Computed values

crystal & space group & functional & remark & E$_{form}$ [eV per atom] & expt. \\
\hline
Ca$_{2}$Y$_{4}$SO$_{7}$ & R3m, no. 160 & SevenNet-0 (machine-learned potential) & - & -3.19 & - \\
Rh$_{3}$Ge$_{2}$ & P$\bar{3}$m1, no. 164 & r²SCAN & - & -0.52 & - \\
ScVB$_{4}$ & Immm, no. 71 & MS0 & doubtful: it includes the strain energy of another functional's geometry & -0.77 & - \\
ScHfIrPd & F$\bar{4}$3m, no. 216 & BLYP+SOC & - & -0.98 & - \\
Ba3Sn2S7 & I4/mmm & r²SCAN & - & -1.45 & - \\
AuPd$_{2}$Sn & P4/mmm, no. 123 & N12 & doubtful: it relaxed to a cell whose proportions differ from the given one's by over 8% & -0.45 & - \\
Pd3IrGeSi3 & R3 & r²SCAN+rVV10 & - & -0.35 & - \\
Cs$_{2}$RbGaF$_{6}$ & C2/m, no. 12 & PET-MAD-S 1.6+D3(BJ) (machine-learned potential) & - & -3.13 & - \\
Cu$_{2}$AgC$_{3}$N$_{3}$S$_{3}$ & Cm, no. 8 & LAK & doubtful: it includes the strain energy of another functional's geometry & 0.03 & - \\
Rb2MnBr4 & I4/mmm & r²SCAN & not the ground state & -1.79 & - \\
ordered CdS$_{0.2}$Te$_{0.4}$Se$_{0.4}$ & P1, no. 1 & WC & doubtful: it includes the strain energy of another functional's geometry & -0.49 & - \\
TiNi & P4/nmm & AM05 & - & -0.31 & TiNi (B2, Pm-3m): formation enthalpy -67.7 kJ/mol (298.15 K, calorimetry) \\
SnSiGe4N8 & Pm & r²SCAN & doubtful: two programs disagree under PBEsol & -0.21 & - \\
IrPtCuAl & Pmmm, no. 47 & SCAN & doubtful: it includes the strain energy of another functional's geometry & -0.63 & - \\
Ti$_{2}$Mo & Fmmm, no. 69 & RPA@r²SCAN & - & 0.02 & - \\
Sc$_{2}$ZrNbGe$_{2}$ & P$\bar{4}$m2, no. 115 & r²SCAN & - & -0.74 & - \\
PtSbTe & Pmn2$_{1}$, no. 31 & PET-OMat-S (machine-learned potential) & - & -0.40 & - \\
Rb$_{2}$SrCd$_{2}$S$_{4}$ & C2/m, no. 12 & PET-OMat-S+D3(BJ) (machine-learned potential) & - & -1.26 & - \\
CsYCdBr6 & P312 & vdW-DF3-opt2 & doubtful: it relaxed to a cell whose proportions differ from the given one's by over 8% & -1.80 & - \\
WPtCd & P4/nmm, no. 129 & HSE & - & -0.18 & - \\
BaCuAgGeS3Se & P1 & HSE & - & -0.91 & - \\
Mg$_{2}$ScNbO$_{6}$ & R3, no. 146 & WC & doubtful: it includes the strain energy of another functional's geometry & -3.08 & - \\
Sr$_{6}$S$_{5}$Te & C2/m, no. 12 & r²SCAN+rVV10 & - & -2.43 & - \\
ZrRuNiIn & F$\bar{4}$3m, no. 216 & MACE-MPA-0 (machine-learned potential) & - & -0.36 & - \\
ordered NaCd$_{0.5}$Zn$_{0.5}$P & P$\bar{6}$m2, no. 187 & HSE & - & -0.37 & - \\
MoCo3 & I4/mmm & RPA@PBEsol & doubtful: it includes the strain energy of another functional's geometry & 0.12 & MoCo3 (P63/mmc): formation enthalpy -21.2 kJ/mol (298 K, solid-electrolyte emf data) \\
SrRhAl$_{6}$ & P4/mmm, no. 123 & vdW-DF-cx & doubtful: it includes the strain energy of another functional's geometry & -0.44 & - \\
ordered Cs$_{0.25}$Rb$_{0.25}$Li$_{0.5}$Br$_{0.5}$Cl$_{0.5}$ & Amm2, no. 38 & GGA-PBEsol & - & -1.84 & - \\
WHfSi$_{2}$ & Imm2, no. 44 & rMS-RPBEl & - & -0.18 & - \\
Ni$_{2}$MnCu & C2/c, no. 15 & PET-OMat-S (machine-learned potential) & not the ground state & 0.01 & - \\
CdNi$_{2}$Si$_{2}$ & I4/mmm, no. 139 & PET-OMat-S (machine-learned potential) & - & -0.17 & - \\
Al$_{4}$AsBi$_{3}$ & P$\bar{4}$3m, no. 215 & HSE & - & -0.14 & - \\